Computed values

- rhombohedral H3Cu2O3I (R-3m): r2SCAN volume 11.9 Å³/atom
- hexagonal Ni4SeTe3 (P-6m2): optB86b-vdW (remark: doubtful: the average over energy may be far from the value at the Fermi level itself, and can even change the other way) density of states within about 0.4 eV of the Fermi level 0.679 states/eV per atom
- orthorhombic SnSi3C2Ge2 (Pmm2), +1% biaxial strain in the (001) plane: rev-vdW-DF2 calculated band gap 0.00 eV
- tetragonal Mn3Fe3Sn2N2 (P-4m2), +0.8% biaxial strain in the (100) plane: PET-OMat-S (machine-learned potential) volume 12.3 Å³/atom
- orthorhombic In6P5As (C222), +2.4% biaxial strain in the (001) plane: r2SCAN hole mass (harmonic mean over directions) 0.115 m_e, energy relative to the unstrained cell 8.054 meV/atom, mean in-plane stress, positive in tension 2.029 GPa
- CoZnTe2 (P-4m2): BLYP largest spin moment on one atom 1.794 μB
- Ti4Si3Ge (P2/m), at 5 GPa: PBEsol lattice constant a 4.158 Å, lattice constant b 3.586 Å, lattice constant c 7.510 Å, density 5.166 g/cm³, mean distance to the nearest neighbour 2.585 Å, shortest distance from Si to its first shell of neighbours 2.564 Å
- rhombohedral Ga2Al3As3Sb2 (R3m): MACE-MPA-0 (machine-learned potential) volume 25.8 Å³/atom
- BiSb3Te6, free-standing 2D crystal, +3% biaxial strain in its plane: PBE electron affinity 4.82 eV
- monoclinic CoNiAl2 (P21), -3% uniaxial strain along [100]: EAM (force field) energy relative to the unstrained cell 6.389 meV/atom, uniaxial stress, positive in tension -7.262 GPa
- SnSiO4 (Pmn21), +1% biaxial strain in the (001) plane: GW (G0W0@PBE) calculated band gap 3.40 eV
- orthorhombic Te3O4 (Pmmm), at 6 GPa: PBE+D3(BJ) lattice constant a 5.366 Å, lattice constant b 6.090 Å, lattice constant c 8.299 Å, density 5.472 g/cm³, mean distance to the nearest neighbour 2.062 Å, shortest distance from Te to its first shell of neighbours 1.975 Å
- cubic CdZn3Se4 (P-43m): GLLB-SC hole mass (harmonic mean over directions) 0.271 m_e
- Cd2Zn2S3Se (P3m1), -3% biaxial strain in the (0001) plane: HSE06@PBE calculated band gap 1.51 eV
- monoclinic Na2FeCr3O8 (C2/m): PBE+U lattice constant a 10.63 Å, lattice constant b 6.058 Å, lattice constant c 6.239 Å, β of the conventional cell 125.9 °
- hexagonal Hf2Ti2AlN3 (P63/mmc): PBE density of states within about 0.4 eV of the Fermi level 0.292 states/eV per atom
- cubic CoPt (Pm-3m): PW91 volume 13.7 Å³/atom [experiment: CoPt (P4/mmm): volume = 13.34 Å³/atom (diffraction)]
- Pd4Au3Ag2In3 (P-3m1): PET-OMat-S (machine-learned potential) elastic constant C11 168.2 GPa, elastic constant C12 98.31 GPa, elastic constant C13 78.54 GPa, elastic constant C33 173.2 GPa, elastic constant C44 13.96 GPa
- hexagonal W2MoZrS8 (P-6m2): GFN1-xTB (tight binding) (remark: doubtful: it relaxed to a cell whose proportions differ from the given one's by over 8%) volume 18.2 Å³/atom
- monoclinic K2Na2H4SeS3 (Cm), +6.75% shear strain between [100] and [010]: HSE03 calculated smallest direct gap 3.707 eV
- tetragonal NbZn (P4/mmm): PBEsol formation energy -0.09 eV/atom
- β-Sn3N4: LDA formation energy -0.01 eV/atom
- cubic perovskite BaMoO3 (Pm-3m), -1% biaxial strain in the (110) plane: PBEsol density 7.295 g/cm³, mean distance to the nearest neighbour 2.160 Å, shortest distance from O to its first shell of neighbours 1.988 Å, longest distance from O to its first shell of neighbours 2.007 Å, strain normal to the (110) plane 0.884 % [experiment: unstrained BaMoO3 (cubic perovskite, Pm-3m): density = 7.08 g/cm³ (theoretical density)]
- trigonal HfW3Mo2N6 (P-3m1), at 8 GPa: PBEsol lattice constant a 2.833 Å, lattice constant c 17.13 Å, density 14.03 g/cm³, mean distance to the nearest neighbour 2.160 Å, shortest distance from Mo to its first shell of neighbours 2.158 Å, longest distance from Mo to its first shell of neighbours 2.163 Å